DFT results

When B2 AgSc in #221 is calculated with PET-OMAD-S (machine-learned potential), the volume per atom is 19.3 A^3/atom. In the lab, it shows a volume of 19.86 Å³/atom (diffraction).

We ran MACE-MPA-0 (machine-learned potential) on In₂GaAlP₄ in R3m and found that its formation energy per atom is -0.35 eV per atom.